Calculated properties

Within r²SCAN+SOC, In8Te3Se2S3 (space group Cm) is found to have a DOS within ~0.4 eV of E$_{F}$ of 0.363 states/eV per atom.

Within HSE06, the trigonal BaYPd$_{2}$Ga$_{2}$ (11$\bar{2}$0) surface (space group P$\bar{3}$m1) (6.8 Å film) (remark: doubtful: it includes the strain energy of another functional's geometry) is found to have a specific surface energy of 1.0 J m-2.

Within PBEsol+DMFT, tetragonal Ti$_{3}$Au$_{4}$ (space group I4/mmm) is found to have a maximum long-time d-shell magnetic moment in the paramagnetic phase of 0.458 μB, a largest instantaneous d-electron local moment of 1.699 μB and a quasiparticle mass enhancement 1/Z of 1.365.

Within WC, chalcopyrite copper indium ditelluride is found to have a calculated ε(lowest unoccupied) − ε(highest occupied) of 0.060 eV.

Within HSE06, the rhombohedral Pt$_{3}$Ni (11$\bar{2}$0) surface (space group R$\bar{3}$m) (8.2 Å film) is found to have a work function Φ of 4.8 eV.

the tetragonal IrCo$_{2}$Al (1 1 0) surface (space group P4/mmm) (5.5 Å film) was studied in r²SCAN+rVV10, where its work function Φ equals 4.6 eV.

Within HSE06, Cd2Zn2S3Se (space group Fmm2) is found to have a calculated widest band gap in the vicinity of the Fermi level of 2.285 eV and a calculated ε(lowest unoccupied) − ε(highest occupied) of 2.285 eV.

The (010) surface of Hf3PTe3 (space group P21/m) (3.8 Å film) was studied in HSE06 (remark: doubtful), where its calculated energy band gap equals 0.2 eV.

Within rev-vdW-DF2, a Te-for-Pt substitution (TePt) in 1T-platinum(IV) selenide (1 in 9) is found to have a ΔE$_{sub}$ of 1.5 eV.

tetragonal V$_{7}$Rh (space group I4/mmm) was studied in SevenNet-0 (machine-learned potential), where its shear modulus (VRH average) equals 23.86 GPa, its Young's modulus E in the Hill approximation equals 68.84 GPa, its c$_{11}$ equals 225.9 GPa, its c$_{12}$ equals 206.2 GPa, its c$_{13}$ equals 171.8 GPa and its c$_{33}$ equals 245.5 GPa.

trigonal SrCaCu$_{2}$P$_{2}$ (space group P$\bar{3}$m1) was studied in r²SCAN+rVV10, where its enthalpy of formation equals -1.0 eV/atom.

A neutral Zr-on-Sn antisite in Zr6MnSn2 (space group P-62m) (27-atom cell) was studied in r²SCAN, where its average outward displacement of the defect's nearest neighbors equals 0.004 Å and its maximum change in position of a host atom equals 0.153 Å.

Within HSE06, orthorhombic La$_{2}$P$_{2}$SeS (space group Pnma) is found to have a ΔH$_{mix}$ relative to LaPS (Pnma) and LaPSe (Pnma) of 18.87 meV/atom.

Within optB88-vdW, a nanosheet of trigonal SnO$_{2}$ (tin(IV) oxide) (space group P$\bar{3}$m1) (2 layers) is found to have an energy of cleavage of 0.5 J m-2.

Within PBEsol, orthorhombic V$_{2}$MoB$_{4}$ (space group Immm) (remark: doubtful: it relaxed to a cell whose proportions differ from the given one's by over 8%) is found to have a DOS within ~0.4 eV of E$_{F}$ of 0.406 states/eV per atom.

Within r²SCAN, tetragonal Sn$_{4}$SeS$_{4}$ (space group I4/m) is found to have an enthalpy of formation of -0.4 eV/atom.

trigonal LaNi$_{3}$GaB (space group P$\bar{3}$1m) was studied in PBEsol, where its DOS within ~0.4 eV of E$_{F}$ equals 0.647 states/eV per atom.

A (0 1 0)-oriented surface of orthorhombic TiAl (titanium monoaluminide) (space group Pmma) (17.4 Å film) was studied in r²SCAN+D3(BJ)-ATM, where its work function Φ equals 4.0 eV.

Within r²SCAN+rVV10, a neutral Fe interstitial in Ba3Fe3Si2TaO14 (space group P321) (46-atom cell) (remark: not the ground state) is found to have a net μ$_{spin}$ per cell of 32 μB and a highest spin moment of any atom of 3.888 μB.

Within r²SCAN, orthorhombic CsKAgSb (space group Ama2) is found to have an enthalpy of formation of -0.5 eV/atom.

Zn substituting for Cu in NiCuAl2 (space group Fm-3m) (1 in 8) was studied in PET-OMat-S (machine-learned potential), where its ΔE$_{sub}$ equals 0.8 eV.

Within revTPSS, trigonal SnPtS$_{3}$Te (space group P3m1) (remark: doubtful) is found to have a DOS within ~0.4 eV of E$_{F}$ of 0.260 states/eV per atom.

An In-for-Sc substitution (InSc) (next to 5 Sb and 1 Te) in orthorhombic Sc$_{4}$Sb$_{3}$Te (space group Cmmm) (1 in 16) was studied in PBEsol, where its ΔE$_{sub}$ equals 2.8 eV.

corundum-type V2O3 (space group R-3c) was studied in r²SCAN, where its V/N equals 10 Å3/atom. Measurements on V2O3 (R-3c) find a volume of 9.88 Å³/atom (diffraction).

monoclinic MoCrAs$_{3}$P (space group Cm) was studied in LDA (remark: doubtful: it includes the strain energy of another functional's geometry), where its enthalpy of formation equals -0.3 eV/atom.

Within PBEsol, rhombohedral BaCa$_{3}$Zr$_{2}$Ti$_{2}$O$_{12}$ (space group R3m) is found to have a V/N of 13 Å3/atom.

Within HSE06, a K-for-Ba substitution (KBa) in hexagonal Ba$_{2}$Zn$_{2}$SiSn (space group P$\bar{6}$m2) (1 in 8) is found to have a DOS within ~0.4 eV of E$_{F}$ of 0.197 states/eV per atom.

Within r²SCAN+SOC, the orthorhombic MgIrP (1 0 0) surface (space group Pnma) (6.4 Å film) is found to have a DOS within ~0.2 eV of E$_{F}$ of 0.390 states/eV per atom.

A neutral vacancy on the O sublattice (VO) (site 3 of 4) in monoclinic potassium lutetium double tungstate (48-atom cell, from the pure elements) was studied in r²SCAN+D3(BJ)-ATM, where its defect formation enthalpy ΔH$_{f}$ equals 5.8 eV.

rhombohedral In$_{2}$O$_{3}$ (diindium trioxide) (space group R$\bar{3}$) was studied in r²SCAN+D3(BJ)-ATM, where its calculated E$_{g}$ (direct) equals 1.857 eV. Experiment gives In2O3 (Ia-3) an optical gap of 3.7 eV (roughly, the onset of strong absorption, above a weak onset, at an unstated temperature).

Within r²SCAN, a Ti-for-Cu substitution (TiCu) in stannite Cu$_{2}$CdGeTe$_{4}$ (1 in 8) (remark: doubtful: the moment doesn't fit the electron count, so bands are partly filled on this k-mesh) is found to have a net μ$_{spin}$ per cell of 1.454 μB and a highest spin moment of any atom of 1.382 μB.

the orthorhombic La$_{5}$NiTe$_{2}$ (0 1 0) surface (space group Pbam) (18.8 Å film) was studied in HSE06 (remark: doubtful: it includes the strain energy of another functional's geometry), where its specific surface energy equals 0.7 J m-2.